| Compound | Space group | System | Functional | Remark | Highest phonon wavenumber at q = 0 (without LO–TO splitting) [cm^-1] | lab value |
|---|---|---|---|---|---|---|
| CdMg$_{3}$SeTe$_{3}$ | P3m1, No. 156 | - | PBEsol | without LO-TO splitting | 297 | - |
| Mg2LaHgP3 | P63/mmc | +2.4% uniaxial strain along [11-20], other dimensions held | r2SCAN | without LO-TO splitting | 384 | - |
| MgAuZn$_{2}$Se$_{4}$ | I$\bar{4}$2m, No. 121 | - | PET-OMAD-S (machine-learned potential) | without LO-TO splitting | 289 | - |
| RuNi$_{2}$Cu | P$\bar{6}$m2, No. 187 | +1% (11$\bar{2}$0) biaxial strain, out-of-plane dimension fixed | r2SCAN | without LO-TO splitting | 267 | - |
| Lu$_{2}$NiZn | Fm$\bar{3}$m, No. 225 | - | PET-OMat-S (machine-learned potential) | without LO-TO splitting | 148 | - |
| Li$_{2}$SiF$_{6}$ | P$\bar{3}$1m, No. 162 | - | r2SCAN | without LO-TO splitting | 704 | - |
| KSe | P6$_{3}$/mmc, No. 194 | in the KTe lattice | HSE06 | without LO-TO splitting | 260 | - |
| EuGe2-type BaSi$_{2}$ | - | +1.5% biaxial strain parallel to (10$\bar{1}$0) | SOGGA | without LO-TO splitting | 426 | BaSi2 (orthorhombic, Pnma): highest zone-centre phonon 486 cm⁻¹ (film, Raman microscopy) |